YCoB5O10 (P21/c): calculated and measured properties

### Volume
| source | value | notes |
|---|---|---|
| r²SCAN+U | 8.92 Å³/atom | calculated |
| lab | 8.93 Å³/atom | diffraction |